First-principles data

Mg4Ag5Zn (P4/mmm), (110) surface, 6.9 Å film by r2SCAN+SOC (remark: doubtful: it includes the strain energy of another functional's geometry) -> E_surf 0.92 J m-2
HfInSe₂ (R3m), (112̄0) surface plane, 7.2 Å thick by SevenNet-l3i5 (machine-learned potential) -> E_surf 0.31 J m-2
LaInO₃ (P2₁/m) by PET-OMat-S (machine-learned potential) -> mean atomic volume 16.8 Å^3/atom; vs measured: LaInO3 (Pnma): volume 13.97 Å³/atom (295 K, diffraction)
CoRuCuAl₃ (I4/mmm) by AM05 (remark: doubtful: it includes the strain energy of another functional's geometry) -> energy of mixing ΔE_mix (reference states: Ru₂CuAl₃ and Co₂CuAl₃, both in space group P4/mmm) 9.951 meV atom⁻¹
Nb₂WMo₂S₁₀ (Cm), atomically thin sheet, 1 monolayer by vdW-DF2 -> WF 6.04 eV
ordered BiSbSe₁.₅Te₁.₅, neutral antisite bismuth on the tellurium sublattice (Bi(Te)) (3-fold site) in a sheet, supercell of 20 atoms by HISS (remark: doubtful) -> IP 5.30 eV
B2 PdAl, gallium substitutional on palladium (Ga(Pd)), 25% Ga-doped by r2SCAN -> DOS within ~0.4 eV of E_F 0.257 states/eV per atom
GeSiC3 (Cm), Sn substituting for C (site 6 of 6), 1 in 18 by r2SCAN -> DOS within ~0.4 eV of E_F 0.097 states/eV per atom
RuCo₂Ni₃Al₆ (P2/m), (1 0 0) surface plane, 6.0 Å thick by BLYP -> magnetic moment 0.00 μ_B/atom
HfFe5B2 (Immm), Cl substituting for B, 12.5% Cl by r2SCAN -> lattice parameter a 3.219 angstrom, b lattice parameter 6.655 angstrom, c-axis lattice parameter 8.510 angstrom, average bond length at the dopant site (7 nearest neighbors) 2.366 angstrom, volume change per atom 3.216 %
AgCd₂AlSe₄ (I4̄2m), (1 0 0) surface plane, 6.0 Å thick by LDA -> calculated energy band gap 1.05 eV
HfPtSe₃Te (Cm), atomically thin sheet, 1 monolayer by LDA -> DOS within ~0.2 eV of E_F 0.254 states/eV per atom
ordered Hf₀.₈₇₅Ti₀.₁₂₅C (C2/m), scandium substitutional on hafnium (Sc(Hf)) (site 4 of 4), 14.3% Sc-doped by HISS+SOC -> DOS within ~0.4 eV of E_F 0.160 states/eV per atom
AuIn₈ (I4/mmm), (1 0 1) surface plane, 8.2 Å thick by r2SCAN (remark: doubtful: this method may have relaxed the cell to another structure than the given one) -> DOS within ~0.2 eV of E_F 0.346 states/eV per atom
LaCoC (P2₁/c) by r2SCAN+rVV10 -> formation enthalpy -0.26 eV/atom
CoNiCuAl2 (P3m1) by PET-OMat-S (machine-learned potential) -> formation enthalpy -0.27 eV/atom